## tetragonal SrGa2S4 [I422]
rev-vdW-DF2 results
energy of formation: -1.2 eV per atom

## monoclinic Ca2Nb2O7 [C2/m]
SCAN+rVV10 results
remark: doubtful: it includes the strain energy of another functional's geometry
energy of formation: -3.3 eV per atom
experimental value: Ca2Nb2O7 (P21): formation enthalpy -3346 kJ/mol (298.15 K)

## tetragonal InAsO4 [I41/amd]
DFT-PBEsol results
energy of formation: -1.4 eV per atom
experimental value: InAsO4 (phase not stated): formation enthalpy -233.8 kcal/mol (298 K)

## CsAlTe2 [C2/c]
mBEEF results
energy of formation: -1.0 eV per atom

## NbTa2Mo6 [P-31m]
PET-OMat-S (machine-learned potential) results
energy of formation: -0.1 eV per atom

## monoclinic WTi2O6 [C2]
hybrid DFT (HSE06) results
remark: doubtful
energy of formation: -2.5 eV per atom

## Cu2In [Fd-3m]
MACE-MPA-0 (machine-learned potential) results
energy of formation: 0.0 eV per atom
experimental value: Cu2In (η, P63/mmc): formation enthalpy -24 kJ/mol, or -0.0829 eV/atom

## tetragonal LaW2Si2C [P4/mmm]
rVV10 results
energy of formation: -0.3 eV per atom

## monoclinic K2SnHfTe3Se [Pm]
DFT (r2SCAN) results
energy of formation: -1.0 eV per atom

## tetragonal In2SnS [I-42d]
TPSS results
energy of formation: -0.2 eV per atom

## rhombohedral MgZn4Se3Te2 [R3m]
PET-MAD-S 1.6 (machine-learned potential) results
energy of formation: -0.8 eV per atom

## tetragonal Sc2RuNi [P4/mmm]
SevenNet-0 (machine-learned potential) results
energy of formation: -0.6 eV per atom

## monoclinic ordered Sn0.5Ge0.5 [Cm]
optPBE-vdW results
remark: doubtful: it includes the strain energy of another functional's geometry
energy of formation: 0.2 eV per atom

## triclinic BiSb5WO12 [P1]
DFT (r2SCAN) results
energy of formation: -1.6 eV per atom

## tetragonal TiVN [P4/nmm]
r2SCAN+rVV10 results
energy of formation: -1.4 eV per atom

## trigonal CdHgSSe [P3m1]
r2SCAN+rVV10 results
energy of formation: -0.5 eV per atom

## trigonal NiAuIn2 [P-3m1]
r2SCAN+rVV10 results
energy of formation: -0.2 eV per atom

## orthorhombic Ba6PtAg [Amm2]
r2SCAN+D3(BJ) results
energy of formation: -0.3 eV per atom

## monoclinic InGaAlAs3 [Cm]
hybrid DFT (HSE06) results
energy of formation: -0.5 eV per atom

## triclinic Mg2ScWSO5 [P1]
hybrid DFT (HSE06) results
energy of formation: -2.4 eV per atom

## rhombohedral ordered AlAs0.2Sb0.8 [R3m]
DFT (r2SCAN) results
energy of formation: -0.3 eV per atom

## hexagonal TaV2N3 [P63mc]
SCAN results
remark: doubtful: it includes the strain energy of another functional's geometry
energy of formation: -0.9 eV per atom

## monoclinic CaThBr6 [C2/m]
rVV10 results
energy of formation: -2.1 eV per atom

## monoclinic Sr2PdPtH8 [C2/m]
DFT (r2SCAN) results
energy of formation: -0.5 eV per atom